Calculated properties

Within r2SCAN meta-GGA, Zr2RuSi (P63/mmc) is found to have a formation enthalpy of -0.28 eV atom⁻¹.
Within DFT (PBE), cubic titanium cadmium nitride Ti3CdN (Pm-3m) (remark: doubtful: it includes the strain energy of another functional's geometry) is found to have a formation enthalpy of -0.80 eV atom⁻¹.
Within optB88-vdW, hexagonal niobium zirconium nitride Nb3ZrN4 (P-6m2) is found to have a formation enthalpy of -1.48 eV atom⁻¹.
tetragonal intermetallic IrCuAl4 (I422) was studied in r2SCAN meta-GGA, where its formation enthalpy equals -0.44 eV atom⁻¹.
tetragonal lanthanum aluminum germanide LaAlGe (P4/nmm) was studied in r2SCAN meta-GGA, where its formation enthalpy equals -0.54 eV atom⁻¹.
tetragonal intermetallic TiNbRu2 (P4/mmm) was studied in DFT (PBE), where its formation enthalpy equals -0.46 eV atom⁻¹.
LaPt5 (P6/mmm) was studied in DFT (PBE), where its formation enthalpy equals -0.75 eV atom⁻¹.
Within r2SCAN meta-GGA, tetragonal intermetallic TiNbWAl5 (P4/mmm) is found to have a formation enthalpy of -0.27 eV atom⁻¹.
cubic N4NbSi3 (Pm-3m) was studied in DFT (PBE), where its formation enthalpy equals 0.18 eV atom⁻¹.
trigonal intermetallic AuPd2In (P-3m1) was studied in PET-OMAD-S (machine-learned potential), where its formation enthalpy equals -0.22 eV atom⁻¹.
orthorhombic strontium palladium selenide Sr2PdSe3 (Immm) was studied in SevenNet-l3i5 (machine-learned potential), where its formation enthalpy equals -1.38 eV atom⁻¹.
Within r2SCAN meta-GGA, Cu3Au-type Pt3Zn is found to have a formation enthalpy of -0.36 eV atom⁻¹.
cubic intermetallic CuAg2Sn (Fm-3m) was studied in DFT-LDA, where its formation enthalpy equals 0.10 eV atom⁻¹.
beta-Si3N4 (P63/m) (started as P63) was studied in PET-OMat-S (machine-learned potential), where its formation enthalpy equals -1.16 eV atom⁻¹. Measurements on it find a formation enthalpy of -828 kJ/mol, or -1.226 eV/atom (powder, 298.15 K, fluorine combustion calorimetry).
tetragonal intermetallic IrPtNiAl3 (P4mm) was studied in r2SCAN meta-GGA, where its formation enthalpy equals -0.90 eV atom⁻¹.
rhombohedral Al4N3P (R3m) was studied in PBE+D3, where its formation enthalpy equals -1.06 eV atom⁻¹.
Within DFT (PBEsol), Zr2CN (P-3m1) is found to have a formation enthalpy of -1.30 eV atom⁻¹.
Within DFT (PBE), rhombohedral scandium indium nitride ScInN2 (R-3m) (remark: doubtful: it includes the strain energy of another functional's geometry) is found to have a formation enthalpy of -0.75 eV atom⁻¹.
Within AM05, rhombohedral CHf2P (R3m) (remark: doubtful: it includes the strain energy of another functional's geometry) is found to have a formation enthalpy of -0.41 eV atom⁻¹.
Within PET-OMAD-S (machine-learned potential), hexagonal CdTe is found to have a formation enthalpy of -0.38 eV atom⁻¹. Measurements on CdTe (ZnS type, F-43m) find a formation enthalpy of -24.33 kcal/mol (298 K).
tetragonal intermetallic NbRuRhAl (P4mm) was studied in DFT-LDA (remark: doubtful: it includes the strain energy of another functional's geometry), where its formation enthalpy equals -0.62 eV atom⁻¹.
Within PET-OMAD-S (machine-learned potential), HfTiC (R3m) is found to have a formation enthalpy of -0.68 eV atom⁻¹.
Within PET-OMat-S (machine-learned potential), tetragonal intermetallic MoCoNiCu (I-4m2) is found to have a formation enthalpy of 0.12 eV atom⁻¹.
tetragonal In3P2Sb (I-4m2) was studied in PET-OMAD-S (machine-learned potential), where its formation enthalpy equals -0.13 eV atom⁻¹.
Within DFT-LDA, rock-salt CaTe (Fm-3m) is found to have a formation enthalpy of -1.70 eV atom⁻¹. Experimentally, CaTe (Fm-3m) has a formation enthalpy of -263.6 kJ/mol (B1, 298.15 K).
RbO2 (I4/mmm) was studied in MACE-MPA-0 (machine-learned potential), where its formation enthalpy equals -1.03 eV atom⁻¹. In the lab, RbO2 (CaC2 type, I4/mmm) shows a formation enthalpy of -288 kJ/mol.
TiSiC2 (P-4m2) was studied in vdW-DF-cx, where its formation enthalpy equals -0.15 eV atom⁻¹.
In2PSb (R3m) was studied in LAK (remark: doubtful: it includes the strain energy of another functional's geometry), where its formation enthalpy equals -0.30 eV atom⁻¹.
hexagonal AsMo2Sb (P-6m2) was studied in PET-OMAD-S (machine-learned potential), where its formation enthalpy equals -0.06 eV atom⁻¹.
Within PET-OMAD-S (machine-learned potential), monoclinic magnesium bismuth antimonide Mg6BiSb3 (Cm) is found to have a formation enthalpy of -0.35 eV atom⁻¹.
Within DFT-LDA, trigonal C2HfSi (P3m1) is found to have a formation enthalpy of -0.05 eV atom⁻¹.
TaTi3C4 (Pm-3m) was studied in SCAN (remark: doubtful: it includes the strain energy of another functional's geometry), where its formation enthalpy equals -0.98 eV atom⁻¹.